Crystal  Symmetry  Case  measured  Method  Remark  Result
gaseous NbO  -  name: niobium monoxide  -  G0W0@ωB97X-D3(BJ)//ωB97X-D3(BJ)  not checked against measurements  binding energy of occupied level 1 (counted from the highest, with levels of like energy grouped) 7.3 eV; binding energy of occupied level 2 (counted from the highest, with levels of like energy grouped) 7.7 eV; binding energy of occupied level 3 (counted from the highest, with levels of like energy grouped) 12.2 eV; binding energy of occupied level 4 (counted from the highest, with levels of like energy grouped) 12.2 eV; binding energy of occupied level 5 (counted from the highest, with levels of like energy grouped) 26.7 eV; binding energy of occupied level 6 (counted from the highest, with levels of like energy grouped) 39.1 eV
amorphous In-Zn mixed oxide with a molar In-to-Zn ratio of 5:1  -  O atom (bonded to 3 In and 1 Zn; 3.09 Å from the defect) at an O vacancy holding one H (charge +1; as H on metal; the missing O was bonded to 2 In and 1 Zn; nearest metals Zn at 1.9 Å, In at 2.2 Å, In at 2.6 Å, Zn at 2.7 Å and In at 3.3 Å)  -  LAK on r2SCAN geometries  such values missed their lab check; a learned potential made the glass; includes a lasting rearrangement of the glass  quadrupole coupling C_Q of ¹⁷O 3.58 MHz
WC  P-6m2  randomly placed Ta atoms on W sites, 11.8 per 100 lattice sites, or 24% of the W sites  -  GGA-PBEsol  -  shortest distance from Ta to the nearest Ta 2.84 Å; shortest distance from Ta to the nearest W 2.83 Å; shortest distance from Ta to the nearest C 2.18 Å; shortest distance from W to the nearest W 2.83 Å; shortest distance from W to the nearest C 2.15 Å; shortest distance from C to the nearest C 2.72 Å
m-hafnium oxide  -  nearest-neighbor Nb_Hf–V_O pair, charge -1, spin 1, on the O site with 4 Hf at a mean 2.20 Å, about C1 symmetry, nucleus: Hf with 7 O at 2.04 to 2.26 Å, 3.41 Å from the atom with the most spin  -  DD-PBE0 on HSE06 geometries  hardly checked against measurements for such a metal; the isotropic part lacks core polarization  isotropic ¹⁷⁷Hf hyperfine coupling a 9.03 MHz; axial ¹⁷⁷Hf hyperfine coupling b (A∥ = a + 2b) -0.19 MHz
α-cristobalite SiO2(101) surface with 2.4 OSi(CH3)3 and 2.4 OH groups per nm²  -  C atom (in a molecule with no bond to the surface; bonded to 3 H and N; one of 6 alike) of intact adsorbed ZrCp(NMe2)3, surface coverage 0.61 nm⁻²  -  r2SCAN ΔSCF on r2SCAN+rVV10 geometries  its lab check passed, but had no case like this; one of several forms of this termination  core-level C 1s binding energy (from the vacuum level of the adsorbate-free surface, calibrated to one measured line) 289.97 eV
monoclinic gallium oxide  -  nearest-neighbor Ca_Ga–Sn_Ga pair, most stable configuration of each charge state  -  HSE  not checked against measurements  transition level above valence band (+1/0) 0.48 eV; pressure coefficient of the transition level's height above the valence band (+1/0) -5 meV/GPa; pressure coefficient of the transition level's depth below the conduction band (+1/0) 52 meV/GPa
4H-silicon carbide  -  S_C, 4H polytype, charge +1, spin 1/2, on the hexagonal site of C, about Cs symmetry, nucleus: Si with 4 C at 1.88 to 1.90 Å, 2.72 Å from the atom with the most spin  -  r2SCAN on HSE06 geometries  -  net spin on the atom (in its Voronoi cell) 0.058 electrons
vapor-phase protonolysis (C5H5)Ru(CO)2Et + CH3CH2OH → Ru(CH3CH2O)(C2H5)(CO)2 + CpH  -  -  -  transition-state theory with Eckart tunneling on PBE0-D3(BJ)//ωB97X-D3(BJ)  the same calculation in ωB97M-V missed its lab check on rates  log10 of the rate constant in cm³ molecule⁻¹ s⁻¹ (100 °C, high-pressure limit) -31.4; log10 of the rate constant in cm³ molecule⁻¹ s⁻¹ (200 °C, high-pressure limit) -27.8; log10 of the rate constant in cm³ molecule⁻¹ s⁻¹ (300 °C, high-pressure limit) -25.6; log10 of the rate constant in cm³ molecule⁻¹ s⁻¹ (400 °C, high-pressure limit) -24.0
Ru(0001) surface with a 1/4 ML p(2×2) oxygen adlayer in hcp hollow sites  -  C atom (in C4H11NSi; bonded to 2 H, N and C; one of 2 alike) of reacted SiH3(NEt2) (split into C4H11NSi (on O and Ru) and 2 × H (on Ru)), surface coverage 0.99 nm⁻²  -  RPBE ΔSCF on r2SCAN+rVV10 geometries  not checked against measurements; other products may be lower  core-level C 1s binding-energy shift (relative to C bonded to 2 H, N and C in gaseous SiH3(NEt2), after adding the adsorbate-free surface's work function) -0.97 eV
copper (Cu)  Fm-3m  (111) cleavage through a layer of substitutional Bi on Cu sites, 18.09 Bi atoms/nm² (1 per primitive in-plane cell), charge-neutral supercell, cleaved between atomic layers 2.06 Å apart  -  PBEsol on rescaled r2SCAN geometries  the same calculation in r2SCAN missed its lab check; the guests by themselves already part the crystal  change in the relaxed work of separation per Bi atom (its segregation energy from the crystal to the new surface, negative if it embrittles) -0.72 eV; relative change in the relaxed work of separation (from the pure crystal's) -63.8 %
amorphous In-Ga mixed oxide with a molar In-to-Ga ratio of 1:5  -  Ga atom (neighbours O at 1.84, 1.85 and 1.87 Å; H at 1.58 Å; nearest metal Ga at 2.90 Å; 1.58 Å from the defect) at an O vacancy with one H 3.0 Å away (charge -1; as H on metal; the missing O was bonded to 3 Ga; the metals nearest to the vacant site are Ga at 1.4 Å, Ga at 1.7 Å, Ga at 2.2 Å, Ga at 3.5 Å and Ga at 3.5 Å)  -  LAK ΔSCF on r2SCAN geometries  not checked against measurements; a learned potential made the glass; metals trap two of the electrons, and in HSE06 such forms are almost never as stable as charge +1; includes a lasting rearrangement of the glass; without the cell's charged background, about 0.2 eV higher per unit of positive charge  core-level Ga 2p binding-energy shift (relative to its element's mean in the defect-free film) -0.11 eV
bare α-Al2O3(0001)  -  ordered monolayer of the phosphonic acid C11H26NO3P (R-PO(OH)2 → RPO3H* + H*, R = 11-aminoundecyl, H* on a surface anion), 2.56 molecules per nm², 1 per cell  -  rev-vdW-DF2  this kind of calculation missed its lab check; protons moved, so the layer isn't quite the equation's product; includes a rearrangement of the surface  monolayer thickness (from the uncoated surface's top atom to the molecules', not counting H) 10.4 Å
H-covered diamond(001)-2×1  -  neutral S atom on C's site, 1.01 nm² supercell  -  r2SCAN+rVV10  a carrier lies partly on the slab's underside; its electronic state is in doubt  mean length of the S atom's bonds to the host (in the fourth atomic layer (under a dimer row)) 1.69 Å; mean length of the S atom's bonds to the host (in the sixth atomic layer) 1.72 Å; mean length of the S atom's bonds to the host (in the ninth atomic layer) 1.72 Å
F diffusion along the Σ3 (110) twist grain boundary in bcc Mo  -  -  -  GGA-PBEsol  the same calculation in r2SCAN missed its lab check  segregation energy from its most stable site in bulk Mo (negative if bound) -0.69 eV
diamond cubic silicon  -  nearest-neighbor Sn_Si–Te_Si pair, spin state with total moment 1 μB for defect charge +1 and 0 μB for defect charge 0  -  DD-r2SCAN  depends on the cell's size; such values missed their lab check  emission width at 0 K (electron capture at charge +1) 0.05 eV; emission width at 0 K (hole capture at charge 0) 0.05 eV
TiN(001)/a-ZrO2/TiN(001) MIM structure with 5.2 added oxygen atoms per nm²  -  Ti atom (bonded to 3 O at 1.90 to 2.24 Å and 4 N at 2.01 to 2.64 Å; bonded to the added O; 0.5 Å outside the electrode's outer plane) at O on N's site (in the electrode's outer plane) in a stack  -  r2SCAN ΔSCF  atoms' shifts narrowly missed their lab check; one small model of the interface  core-level Ti 2p binding-energy shift (relative to the same atom without the defect) 0.08 eV
platinum dialuminide (PtAl2)  Fm-3m  freestanding 0.56-nm-diameter nanowire oriented along the [110] direction, longitudinal transport at 300 K, one 6-atom Al4Pt2 unit per period  -  PBEsol on rescaled r2SCAN geometries  not checked against measurements; partly reconstructed from the ideal cut; very sensitive to the Fermi level  ballistic conductance 3.56 G₀; ballistic conductance per cross-sectional area 1.12 ×10¹⁵ S/m²; ratio to the bulk's ballistic conductance per area 1.26; ratio to the bulk's conductivity (at the same constant relaxation time) 0.836
AlHCl2* → AlHCl* + Cl* step on the (101) face of Al/Cu-terminated θ-CuAl2  -  -  -  r2SCAN+rVV10//rev-vdW-DF2  this method puts whole depositions too far uphill  reaction energy (each species adsorbed separately) -0.16 eV
bixbyite indium oxide  -  nearest-neighbor Ga_In–Mo_In pair, charge +1, spin 1, on the In site with 6 O at a mean 2.18 Å and the In site with 6 O at a mean 2.19 Å, about C1 symmetry  -  DD-PBE0 on HSE06 geometries  -  net spin on all the Ga atoms 0.01 electrons; net spin on all the In atoms 0.06 electrons; net spin on all the Mo atoms 1.62 electrons; net spin on all the O atoms 0.31 electrons
one adsorbed B atom on an Au(111) substrate  -  -  -  transition-state theory on r2SCAN+rVV10  this method missed its lab check on barriers  rate per path of hopping in the easiest direction (25 °C) 3e+10 s⁻¹; rate per path of hopping in the easiest direction (100 °C) 1.1e+11 s⁻¹; rate per path of hopping in the easiest direction (250 °C) 4.6e+11 s⁻¹
rhodium (Rh)  Fm-3m  (110) slab, non-reconstructed  work function 4.8 eV ((110) face)  LDA on rescaled PBEsol geometries  not checked against measurements  work function 4.96 eV
TS-4 in the aqueous H3PO4 etching of Y2O3, modelled as Y-O bond cleavage in the YCl2(H2O)-OY(OH)2(H2O) cluster  -  3 further explicit waters, etchant at 1 mol/L, a path on which the metal first binds the new group; at this point: Y-O breaks  -  B3LYP-D4/C-PCM  -  Y-O distance (bond to the leaving group) 3.060 Å; magnitude of the imaginary frequency 113 cm-1
the gas-phase protolysis BBr2F + HF → BBrF2 + HBr  -  -  -  transition-state theory with Eckart tunneling on ωB97M-V//ωB97X-D3(BJ)  this method missed its lab check on rates  log10 of the reaction probability per collision (100 °C, high-pressure limit) -9.9; log10 of the reaction probability per collision (200 °C, high-pressure limit) -8.6; log10 of the reaction probability per collision (300 °C, high-pressure limit) -7.8; log10 of the reaction probability per collision (400 °C, high-pressure limit) -7.1
germanium-I  -  nearest-neighbor In_Ge–V_Ge pair, spin state with total moment 1 μB for defect charge -2 and 0 μB for defect charge -3  -  DD-r2SCAN  it has rearranged away from the named sites; depends on the cell's size; such values missed their lab check  emission width at 0 K (electron capture at charge -2) 0.05 eV; emission width at 0 K (hole capture at charge -3) 0.04 eV